Calculated properties

Q: What does PBEsol give for Zn2SrSb2 (space group P-3m1) (+4.5% isotropic strain within the (0001) plane) (remark: doubtful)?
A: The DOS within ~0.2 eV of EF is 0.094 states/eV per atom.

Task: estimate the PBE result for Al2V (space group P6/mmm).
Answer: DOS within ~0.2 eV of EF 0.968 states/eV per atom and Fermi velocity averaged over the Fermi surface 2.307 10⁵ m/s

Task: estimate the LDA result for A15 AuTa3.
Answer: DOS within ~0.2 eV of EF 1.338 states/eV per atom

Task: estimate the PBEsol result for β-Sn (space group I41/amd) (+1% isotropic strain within the (001) plane).
Answer: DOS within ~0.2 eV of EF 0.476 states/eV per atom, Fermi velocity averaged over the Fermi surface 12.80 10⁵ m/s, polarization-averaged intraband plasma energy 9.172 eV, intraband plasma energy for polarisation parallel to the basal plane 9.489 eV, c-axis Drude plasma frequency 8.502 eV and ρ0λ averaged over transport directions 8.165 10⁻¹⁶ Ω m²

Experiment gives NbN (Fm-3m) a plasma energy of 8.89 eV (film, Drude-Lorentz fit to a published dielectric function) and a plasma energy of 7.17 eV (film, 295 K, Drude-Lorentz fit to published optical spectra).
Task: estimate the r2SCAN result for delta′-NbN (space group P63/mmc) (at 8 GPa).
Answer: DOS within ~0.2 eV of EF 0.169 states/eV per atom, Fermi velocity averaged over the Fermi surface 4.750 10⁵ m/s, polarization-averaged intraband plasma energy 3.198 eV, intraband plasma energy for polarisation parallel to the basal plane 3.002 eV, c-axis Drude plasma frequency 3.558 eV and ρ0λ averaged over transport directions 24.33 10⁻¹⁶ Ω m²

Task: estimate the PBEsol result for NaCl-type ScS (at p = 2.5 GPa).
Answer: DOS within ~0.2 eV of EF 0.489 states/eV per atom, Fermi velocity averaged over the Fermi surface 7.694 10⁵ m/s, Voigt–Reuss–Hill shear modulus 63.67 GPa, Young's modulus E in the Hill approximation 162.6 GPa, elastic tensor component C11 301.1 GPa and elastic tensor component C12 31.66 GPa

Task: estimate the optB88-vdW result for CuAgIrRu (space group P3m1).
Answer: DOS within ~0.2 eV of EF 0.821 states/eV per atom and Fermi velocity averaged over the Fermi surface 4.466 10⁵ m/s

Task: estimate the LDA result for ordered Sn0.5Ge0.5 (space group Pmma) (remark: doubtful).
Answer: DOS within ~0.2 eV of EF 0.111 states/eV per atom

Task: estimate the PBEsol result for MoTaN2 (space group P63/mmc).
Answer: DOS within ~0.2 eV of EF 0.270 states/eV per atom, Voigt–Reuss–Hill shear modulus 263.2 GPa, Young's modulus E in the Hill approximation 637.3 GPa, elastic tensor component C11 656.1 GPa, elastic tensor component C12 189.2 GPa and elastic tensor component C13 200.9 GPa

Task: estimate the PBE result for MoNbN (space group P3m1).
Answer: DOS within ~0.2 eV of EF 0.626 states/eV per atom and Fermi velocity averaged over the Fermi surface 5.402 10⁵ m/s

Q: What does PBE give for Lu (space group P63/mmc) (at p = 8 GPa)?
A: The DOS within ~0.2 eV of EF is 1.547 states/eV per atom.

Task: estimate the revPBE result for Al3CuCo (space group P3m1).
Answer: DOS within ~0.2 eV of EF 0.271 states/eV per atom

Task: estimate the r2SCAN result for PdHf2 (space group I4/mmm) (-0.5% isotropic strain within the (001) plane).
Answer: DOS within ~0.2 eV of EF 0.602 states/eV per atom, Fermi velocity averaged over the Fermi surface 4.843 10⁵ m/s, polarization-averaged intraband plasma energy 4.774 eV, intraband plasma energy for polarisation parallel to the basal plane 4.835 eV, c-axis Drude plasma frequency 4.651 eV and ρ0λ averaged over transport directions 12.06 10⁻¹⁶ Ω m²

Task: estimate the r2SCAN result for Al5WNbTi (space group P4/mmm).
Answer: DOS within ~0.2 eV of EF 0.441 states/eV per atom

Task: estimate the LDA result for Ga2Ge (space group I4/mcm).
Answer: DOS within ~0.2 eV of EF 0.394 states/eV per atom

Task: estimate the LDA result for AlTa3 (space group P63/mmc).
Answer: DOS within ~0.2 eV of EF 1.371 states/eV per atom

Q: What does PBEsol give for rock-salt ScAs (+2% isotropic strain within the (001) plane)?
A: The DOS within ~0.2 eV of EF is 0.139 states/eV per atom, the polarization-averaged intraband plasma energy is 2.970 eV, the intraband plasma energy for polarisation parallel to the basal plane is 2.916 eV, the c-axis Drude plasma frequency is 3.075 eV, the ρ0λ averaged over transport directions is 40.32 10⁻¹⁶ Ω m² and the in-plane ρ0 × λ (⊥ c) is 41.60 10⁻¹⁶ Ω m².

When ZrC (Fm-3m) is measured, the shear modulus is 162 GPa (298 K), the Young's modulus is 407 GPa (single crystal), the C11 is 472 GPa (single crystal, 298 K, carbon-deficient, ZrC0.89 to ZrC0.94) and the C12 is 98.7 GPa (cubic, single crystal, 298 K).
Task: estimate the PBEsol result for rock-salt ZrC (space group Fm-3m).
Answer: DOS within ~0.2 eV of EF 0.157 states/eV per atom, Fermi velocity averaged over the Fermi surface 5.510 10⁵ m/s, Voigt–Reuss–Hill shear modulus 168.6 GPa, Young's modulus E in the Hill approximation 408.7 GPa, elastic tensor component C11 496.7 GPa and elastic tensor component C12 106.5 GPa

Q: What does BLYP give for Al2CuNi (space group P4/mmm)?
A: The DOS within ~0.2 eV of EF is 0.234 states/eV per atom, the Fermi velocity averaged over the Fermi surface is 9.121 10⁵ m/s, the polarization-averaged intraband plasma energy is 6.714 eV, the intraband plasma energy for polarisation parallel to the basal plane is 6.934 eV, the c-axis Drude plasma frequency is 6.252 eV and the ρ0λ averaged over transport directions is 10.95 10⁻¹⁶ Ω m².

In the lab, ScRu (Pm-3m) shows a Young's modulus of 155 GPa (B2).
Task: estimate the PBEsol result for B2 ScRu (space group Pm-3m).
Answer: DOS within ~0.2 eV of EF 0.902 states/eV per atom, Fermi velocity averaged over the Fermi surface 5.301 10⁵ m/s, Voigt–Reuss–Hill shear modulus 57.44 GPa, Young's modulus E in the Hill approximation 153.6 GPa, elastic tensor component C11 257.2 GPa and elastic tensor component C12 106.9 GPa

Q: What does TPSS give for YC6 (space group Pm-3m)?
A: The DOS within ~0.2 eV of EF is 0.302 states/eV per atom.

Task: estimate the PBEsol result for SbGa3P4 (space group I-42m).
Answer: DOS within ~0.2 eV of EF 0.298 states/eV per atom

Task: estimate the RPBE result for yuanjiangite (SnAu) (+1% isotropic strain within the (11-20) plane).
Answer: DOS within ~0.2 eV of EF 0.318 states/eV per atom and Fermi velocity averaged over the Fermi surface 11.50 10⁵ m/s

Q: What does LDA give for ordered CdS0.5Te0.5 (space group R-3m)?
A: The DOS within ~0.2 eV of EF is 0.282 states/eV per atom and the Fermi velocity averaged over the Fermi surface is 4.826 10⁵ m/s.